At the DFT (PBEsol) level, ordered Mg1.5Zn1.5In2N4 (space group C2, No. 5) shows a theoretical band gap E_g of 0.0 eV.

According to DFT (PBE), In2S2Te (space group I4/mmm, No. 139) has an electronic density of states near the Fermi level (within about 0.2 eV) of 0.848 states/eV per atom.

At the AM05 level, ZrS2 (zirconium sulfide) (space group Pa-3, No. 205) shows a theoretical smallest direct gap of 0.391 eV.

According to DFT-LDA, a two-dimensional crystal of CoO2 (cobalt oxide) (+0.8% uniaxial strain in its plane, at right angles to a shortest lattice vector) has an electronic density of states near the Fermi level (within about 0.2 eV) of 0.802 states/eV per atom.

At the PW91 level, TlGaTe2 (thallium gallium telluride) (space group R-3m, No. 166) shows an electronic density of states near the Fermi level (within about 0.2 eV) of 0.261 states/eV per atom.

At the CHGNet 0.3.0 (machine-learned potential) level, wurtzite MgTe shows a V/N of 34 Å3/atom. When it is measured, the volume is 33.00 Å³/atom (diffraction).

At the PET-OMAD-S+D3(BJ) (machine-learned potential) level, Hf3SSe5 (space group P3m1, No. 156) (remark: without LO-TO splitting) shows a maximum zone-center phonon frequency (no LO-TO splitting) of 308 cm-1.

At the DFT (PBE) level, zincblende AlN (remark: without LO-TO splitting) shows a maximum zone-center phonon frequency (no LO-TO splitting) of 638 cm-1. When AlN (F-43m) is measured, the highest zone-centre phonon is 646 cm⁻¹ (film, infrared spectroscopic ellipsometry).